Relaxed structures from a DFT study of W on Si's site in GeSi (F-43m); ordered model

They can include metastable forms, forms that only their symmetry keeps from distorting, and reference structures, such as a clean host or a free molecule. Many lattices were held, and may come from another functional.

A supercell with the defect (32 Ge, 31 Si and 1 W atoms, charge -1, net moment 1 μB), relaxed in r2SCAN:
64
Lattice="0 11.1066 0 -11.1066 0 0 0 0 11.1066" pbc="T T T"
Ge -5.556 0.001 0.001
Ge -2.774 2.775 0.001
Ge -5.539 5.559 0.002
Ge -0.005 5.551 0.004
Ge -8.325 8.331 0.004
Ge -2.791 8.323 0.002
W -9.718 1.388 1.388
Si -4.165 1.388 1.388
Si -6.928 4.173 1.376
Si -1.403 4.173 1.401
Si -9.718 6.941 1.388
Si -4.165 6.941 1.388
Si -6.928 9.709 1.401
Si -1.403 9.709 1.376
Ge -2.774 0.001 2.776
Ge -5.556 2.775 2.776
Ge -0.009 2.806 2.806
Ge -8.326 5.551 2.772
Ge -2.791 5.56 2.775
Ge -5.539 8.323 2.775
Ge -0.005 8.331 2.772
Ge -8.322 11.075 2.806
Si -6.927 1.374 4.174
Si -1.403 1.402 4.174
Si -9.711 4.176 4.177
Si -4.171 4.163 4.163
Si -6.943 6.944 4.16
Si -1.387 6.938 4.16
Si -9.726 9.706 4.178
Si -4.159 9.719 4.163
Ge -5.539 0.001 5.561
Ge -0.005 0.005 5.551
Ge -8.325 2.771 5.551
Ge -2.791 2.775 5.561
Ge -11.104 5.557 5.558
Ge -5.558 5.553 5.553
Ge -8.334 8.325 5.559
Ge -2.773 8.329 5.553
Si -9.718 1.388 6.941
Si -4.165 1.388 6.942
Si -6.943 4.16 6.943
Si -1.387 4.16 6.94
Si -9.718 6.941 6.941
Si -4.165 6.941 6.942
Si -6.943 9.722 6.94
Si -1.387 9.722 6.944
Ge -8.325 0.005 8.332
Ge -2.791 0.001 8.323
Ge -5.539 2.775 8.322
Ge -0.005 2.771 8.332
Ge -8.333 5.557 8.324
Ge -2.773 5.553 8.33
Ge -11.103 8.324 8.324
Ge -5.558 8.329 8.33
Si -6.927 1.402 9.709
Si -1.403 1.374 9.709
Si -9.726 4.176 9.706
Si -4.159 4.163 9.72
Si -6.943 6.938 9.723
Si -1.387 6.944 9.723
Si -9.711 9.705 9.705
Si -4.171 9.719 9.72
Ge -8.321 2.807 11.077
Ge -0.008 11.075 11.077

A supercell with the defect (108 Ge, 107 Si and 1 W atoms, charge -1, net moment 1 μB), relaxed in r2SCAN:
216
Lattice="0 16.6599 0 -16.6599 0 0 0 0 16.6599" pbc="T T T"
Ge -11.107 0.001 0
Ge -5.553 0.001 0
Ge -8.33 2.777 0
Ge -2.776 2.777 0
Ge -0.005 5.548 0.005
Ge -11.088 5.567 0.003
Ge -5.553 5.554 -0.002
Ge -13.884 8.328 0.001
Ge -8.325 8.335 -0.001
Ge -2.777 8.331 -0.001
Ge -11.105 11.106 -0.001
Ge -5.558 11.102 -0.001
Ge 0.001 11.109 0.001
Ge -13.877 13.889 0.005
Ge -8.33 13.883 -0.002
Ge -2.795 13.871 0.003
W -15.272 1.388 1.389
Si -9.719 1.388 1.389
Si -4.165 1.388 1.389
Si -12.477 4.175 1.376
Si -6.942 4.166 1.389
Si -1.407 4.175 1.402
Si -15.272 6.935 1.389
Si -9.708 6.951 1.388
Si -4.176 6.951 1.389
Si -12.496 9.718 1.389
Si -6.942 9.718 1.389
Si -1.388 9.718 1.389
Si -15.272 12.501 1.389
Si -9.708 12.484 1.389
Si -4.176 12.484 1.388
Si -12.477 15.261 1.402
Si -6.942 15.27 1.389
Si -1.407 15.261 1.376
Ge -8.33 0.001 2.776
Ge -2.776 0.001 2.776
Ge -11.107 2.777 2.776
Ge -5.553 2.777 2.776
Ge -0.012 2.808 2.807
Ge -13.877 5.548 2.771
Ge -8.33 5.554 2.777
Ge -2.795 5.567 2.773
Ge -11.105 8.331 2.777
Ge -5.558 8.335 2.777
Ge 0.001 8.328 2.775
Ge -13.884 11.109 2.775
Ge -8.325 11.102 2.777
Ge -2.777 11.106 2.777
Ge -11.088 13.871 2.773
Ge -5.553 13.883 2.777
Ge -0.005 13.889 2.771
Ge -13.87 16.63 2.807
Si -12.477 1.375 4.176
Si -6.942 1.388 4.166
Si -1.407 1.401 4.176
Si -15.266 4.177 4.178
Si -9.721 4.162 4.162
Si -4.169 4.166 4.167
Si -12.497 6.939 4.161
Si -6.943 6.942 4.165
Si -1.39 6.938 4.164
Si -15.272 9.718 4.165
Si -9.719 9.719 4.165
Si -4.165 9.717 4.165
Si -12.494 12.497 4.164
Si -6.941 12.494 4.165
Si -1.387 12.497 4.161
Si -15.278 15.258 4.178
Si -9.715 15.27 4.167
Si -4.163 15.274 4.162
Ge -0.005 0.005 5.547
Ge -13.877 2.772 5.547
Ge -11.088 0.004 5.566
Ge -5.553 -0.001 5.554
Ge -8.33 2.778 5.554
Ge -2.795 2.773 5.566
Ge -16.655 5.562 5.562
Ge -11.108 5.552 5.551
Ge -5.555 5.554 5.554
Ge -13.882 8.33 5.552
Ge -8.331 8.33 5.553
Ge -2.775 8.329 5.552
Ge -11.107 11.108 5.552
Ge -5.552 11.107 5.553
Ge -0.001 11.107 5.552
Ge -13.888 13.875 5.562
Ge -8.328 13.883 5.554
Ge -2.775 13.885 5.551
Si -15.272 1.388 6.936
Si -12.497 4.16 6.939
Si -6.943 4.165 6.943
Si -1.39 4.163 6.939
Si -15.271 6.948 6.948
Si -9.72 6.94 6.94
Si -4.165 6.941 6.941
Si -12.495 9.718 6.941
Si -6.942 9.718 6.941
Si -1.389 9.718 6.941
Si -15.273 12.488 6.948
Si -9.719 12.495 6.941
Si -4.164 12.496 6.94
Si -12.494 15.273 6.939
Si -6.941 15.271 6.943
Si -1.387 15.276 6.939
Si -9.708 1.388 6.952
Si -4.176 1.388 6.952
Ge -13.884 0.001 8.327
Ge -8.325 0 8.334
Ge -2.777 0 8.33
Ge -11.105 2.777 8.33
Ge -5.558 2.777 8.334
Ge 0.001 2.776 8.327
Ge -13.882 5.553 8.329
Ge -8.331 5.554 8.33
Ge -2.775 5.553 8.328
Ge -11.107 8.33 8.329
Ge -5.553 8.33 8.329
Ge 0 8.333 8.332
Ge -13.883 11.104 8.332
Ge -8.33 11.107 8.329
Ge -2.776 11.107 8.329
Ge -11.107 13.884 8.328
Ge -5.552 13.884 8.33
Ge -0.001 13.885 8.329
Si -12.496 1.388 9.719
Si -6.942 1.388 9.719
Si -1.388 1.388 9.719
Si -15.272 4.164 9.719
Si -9.719 4.165 9.719
Si -4.165 4.165 9.718
Si -12.495 6.941 9.719
Si -6.942 6.941 9.719
Si -1.389 6.941 9.719
Si -15.272 9.718 9.719
Si -9.719 9.718 9.719
Si -4.165 9.718 9.719
Si -12.495 12.495 9.719
Si -6.942 12.495 9.719
Si -1.389 12.495 9.719
Si -15.272 15.272 9.719
Si -9.719 15.271 9.718
Si -4.165 15.271 9.719
Ge -11.105 0 11.106
Ge -5.558 0 11.102
Ge 0.001 0.001 11.109
Ge -13.884 2.776 11.109
Ge -8.325 2.777 11.102
Ge -2.777 2.777 11.106
Ge -11.107 5.553 11.108
Ge -5.552 5.554 11.106
Ge -0.001 5.553 11.107
Ge -13.883 8.333 11.103
Ge -8.33 8.33 11.107
Ge -2.776 8.33 11.107
Ge -11.107 11.107 11.107
Ge -5.553 11.107 11.107
Ge 0 11.104 11.103
Ge -13.882 13.885 11.107
Ge -8.331 13.884 11.106
Ge -2.775 13.884 11.108
Si -15.272 1.388 12.501
Si -9.708 1.388 12.485
Si -4.176 1.388 12.485
Si -12.494 4.163 12.498
Si -6.941 4.165 12.494
Si -1.387 4.16 12.498
Si -15.273 6.948 12.489
Si -9.719 6.941 12.496
Si -4.164 6.94 12.497
Si -12.495 9.718 12.496
Si -6.942 9.718 12.496
Si -1.389 9.718 12.496
Si -15.271 12.488 12.489
Si -9.72 12.496 12.497
Si -4.165 12.495 12.496
Si -12.497 15.276 12.498
Si -6.943 15.271 12.494
Si -1.39 15.273 12.498
Ge -13.877 0.005 13.888
Ge -8.33 -0.001 13.882
Ge -2.795 0.004 13.87
Ge -11.088 2.773 13.87
Ge -5.553 2.778 13.882
Ge -0.005 2.772 13.888
Ge -13.888 5.562 13.874
Ge -8.328 5.554 13.882
Ge -2.775 5.552 13.885
Ge -11.107 8.329 13.884
Ge -5.552 8.33 13.883
Ge -0.001 8.33 13.884
Ge -13.882 11.107 13.884
Ge -8.331 11.107 13.883
Ge -2.775 11.108 13.884
Ge -16.655 13.875 13.874
Ge -11.108 13.885 13.885
Ge -5.555 13.883 13.882
Si -12.477 1.401 15.262
Si -6.942 1.388 15.271
Si -1.407 1.375 15.262
Si -15.278 4.177 15.259
Si -9.715 4.166 15.27
Si -4.163 4.162 15.275
Si -12.494 6.938 15.273
Si -6.941 6.942 15.272
Si -1.387 6.939 15.276
Si -15.272 9.718 15.273
Si -9.719 9.717 15.272
Si -4.165 9.719 15.272
Si -12.497 12.497 15.276
Si -6.943 12.494 15.272
Si -1.39 12.497 15.273
Si -15.266 15.258 15.259
Si -9.721 15.274 15.275
Si -4.169 15.27 15.27
Ge -13.87 2.808 16.629
Ge -0.012 16.63 16.629

A supercell with the defect (32 Ge, 31 Si and 1 W atoms, charge -1, net moment 1 μB), relaxed in HSE06 with r2SCAN's correction to the forces for the k-mesh:
64
Lattice="0 11.0927 0 -11.0927 0 0 0 0 11.0927" pbc="T T T"
Ge -5.552 0.004 0
Ge -5.537 5.564 0.002
Ge -2.769 8.315 0.004
W -9.651 1.348 1.406
Si -4.162 1.388 1.385
Si -6.927 4.183 1.378
Si -1.405 4.179 1.389
Si -9.708 6.934 1.388
Si -4.158 6.94 1.386
Si -6.926 9.692 1.389
Si -1.389 9.705 1.379
Ge -0.019 2.782 2.739
Ge -5.549 2.78 2.764
Ge -8.328 5.542 2.779
Ge -2.78 5.563 2.774
Ge -11.088 8.326 2.772
Ge -5.546 8.308 2.77
Ge -2.772 11.09 2.771
Ge -8.279 11.036 2.854
Si -6.918 1.399 4.178
Si -1.379 1.385 4.151
Si -9.738 4.164 4.16
Si -4.155 4.154 4.156
Si -6.937 6.922 4.161
Si -1.384 6.941 4.159
Si -9.695 9.663 4.202
Si -4.17 9.709 4.156
Ge -8.329 2.782 5.54
Ge -2.762 2.766 5.54
Ge -5.543 5.54 5.545
Ge -2.775 8.325 5.542
Ge -11.086 11.089 5.542
Ge -5.545 0.003 5.556
Ge -11.087 5.562 5.552
Ge -8.314 8.287 5.576
Si -9.707 1.385 6.933
Si -4.154 1.388 6.923
Si -6.94 4.157 6.932
Si -1.384 4.163 6.927
Si -9.709 6.92 6.947
Si -4.162 6.934 6.933
Si -6.94 9.707 6.942
Si -1.384 9.706 6.931
Ge -11.09 2.78 8.315
Ge -5.535 2.77 8.303
Ge -8.321 5.547 8.321
Ge -2.773 5.545 8.318
Ge -11.087 8.311 8.309
Ge -5.545 8.324 8.324
Ge -8.33 11.087 8.327
Ge -2.781 11.092 8.307
Si -6.922 1.39 9.684
Si -1.409 1.397 9.683
Si -9.702 4.164 9.706
Si -4.168 4.161 9.707
Si -6.939 6.938 9.709
Si -1.386 6.933 9.703
Si -9.74 9.705 9.706
Si -4.159 9.709 9.714
Ge -0.043 0.035 11.074
Ge -8.283 2.79 11.068
Ge -2.775 2.78 11.091
Ge 0 5.549 11.091
Ge -8.328 8.327 11.087

A supercell with the defect (32 Ge, 31 Si and 1 W atoms, charge -1, net moment 1 μB), relaxed in PBEsol with r2SCAN's correction to the forces for the k-mesh:
64
Lattice="0 11.1205 0 -11.1205 0 0 0 0 11.1205" pbc="T T T"
Ge -5.55 5.581 0
Ge -2.767 8.344 0.001
W -9.641 1.348 1.42
Si -4.174 1.391 1.389
Si -6.943 4.199 1.388
Si -1.414 4.191 1.385
Si -9.733 6.95 1.393
Si -4.165 6.964 1.387
Si -6.945 9.716 1.381
Si -1.384 9.741 1.385
Ge -0.014 2.777 2.711
Ge -5.563 2.786 2.771
Ge -8.354 5.553 2.789
Ge -2.787 5.58 2.783
Ge -11.116 8.346 2.779
Ge -5.562 8.33 2.777
Ge -2.783 11.119 2.781
Ge -8.3 11.044 2.869
Si -6.939 1.405 4.188
Si -1.379 1.393 4.154
Si -9.769 4.159 4.163
Si -4.167 4.164 4.166
Si -6.957 6.937 4.169
Si -1.387 6.959 4.171
Si -9.725 9.677 4.224
Si -4.183 9.732 4.168
Ge -11.116 0 5.556
Ge -5.561 0.003 5.571
Ge -8.353 2.787 5.555
Ge -2.763 2.777 5.552
Ge -11.11 5.574 5.562
Ge -5.558 5.554 5.558
Ge -8.331 8.301 5.599
Ge -2.783 8.344 5.557
Si -4.162 1.394 6.936
Si -6.96 4.167 6.946
Si -1.386 4.178 6.943
Si -1.387 9.728 6.944
Si -9.733 1.387 6.951
Si -9.734 6.931 6.969
Si -4.174 6.951 6.95
Si -6.958 9.732 6.963
Ge -5.549 2.78 8.32
Ge -0.001 2.784 8.333
Ge -8.343 5.553 8.348
Ge -2.78 5.561 8.339
Ge -11.11 8.336 8.328
Ge -5.559 8.344 8.347
Ge -8.354 11.112 8.349
Ge -2.788 11.116 8.323
Si -6.942 1.392 9.703
Si -1.416 1.4 9.706
Si -9.738 4.167 9.736
Si -4.18 4.172 9.729
Si -6.96 6.956 9.734
Si -1.387 6.956 9.723
Si -9.769 9.736 9.742
Si -4.17 9.735 9.739
Ge -5.566 0.008 11.118
Ge -0.027 0.065 11.119
Ge -8.307 2.796 11.104
Ge -2.785 2.785 11.117
Ge -0.003 5.567 11.118
Ge -8.353 8.346 11.115
